First-principles data

formula & symmetry & system & functional & remark & result & experimental value \\
\hline
tetragonal GeLi$_{2}$PbS$_{4}$ & I$\bar{4}$2m, tetragonal & on the lattice of Li2PbGeSe4 & mBJ & - & calculated min. direct gap 2.935 eV & - \\
orthorhombic Al$_{4}$CuNi$_{3}$ & Cmmm, orthorhombic & - & PBEsol & - & elastic Debye temperature θ$_{D}$ 519.7 K & - \\
tetragonal AuGa$_{2}$Ti & P4/mmm, tetragonal & - & RPA@r²SCAN & - & formation energy from the elements -0.42 eV per atom & - \\
Ta2Ti2MoP5 & P-6m2 & - & HSE06 & - & calculated bandgap energy 0.00 eV & - \\
monoclinic Al$_{3}$Co$_{2}$Ni & C2/m, monoclinic & - & rVV10 & doubtful: it includes the strain energy of another functional's geometry & formation energy from the elements -0.43 eV per atom & - \\
trigonal Ac$_{2}$O$_{3}$ & P$\bar{3}$m1, trigonal & at 8 GPa & r²SCAN & - & V/N 17.1 Å³ per atom & Ac2O3 (P-3m1) at ambient pressure: volume = 18.16 Å³/atom (diffraction) \\
Li2PdF3Br & Amm2 & - & SevenNet-0 (machine-learned potential) & without LO-TO splitting & highest phonon wavenumber at q = 0 (without LO–TO splitting) 434 1/cm & - \\
trigonal Al$_{2}$Ga$_{3}$P$_{6}$Tl & P3m1, trigonal & - & GFN1-xTB (tight binding) & - & minimum optical phonon frequency ω$_{min}$ at the Γ point (imaginary modes negative) 31.78 1/cm & - \\
rhombohedral C$_{5}$N$_{4}$ & R3c, rhombohedral & at 1.5 GPa & HSE06+D3 & - & ΔV/V -11.93 % & - \\
orthorhombic BiO$_{2}$S$_{2}$Sb & Cmcm, orthorhombic & - & LDA & - & V/N 17.7 Å³ per atom & - \\
monoclinic Cl$_{4}$MoOTl & C2, monoclinic & - & HSE06 & doubtful: it includes the strain energy of another functional's geometry & formation energy from the elements -1.23 eV per atom & - \\
tetragonal AsBaMn$_{2}$Sb & I4mm, tetragonal & - & HSE06 & not the ground state; doubtful: it relaxed to a cell whose proportions differ from the given one's by over 8% & V/N 27.3 Å³ per atom & - \\
Ba4SiGeO8 & Pmn21 & - & r²SCAN & - & CBM effective mass 0.48 m0 & - \\
monoclinic InN$_{6}$Y$_{5}$ & P2/m, monoclinic & +2.4% biaxial strain in the (010) plane, other dimensions held & r²SCAN & - & E$_{strain}$ 20.10 meV per atom; average of the two in-plane principal stresses (tension taken as positive) 8.860 GPa & - \\
tetragonal Fr₂NaScBr₂Cl₄ & #139 & - & r²SCAN & - & m$_{h}$* (harmonic average over directions) 1.528 m0 & - \\
orthorhombic AlO$_{4}$V & Cmcm, orthorhombic & - & MGGAC & - & m$_{h}$* (harmonic average over directions) 1.964 m0 & - \\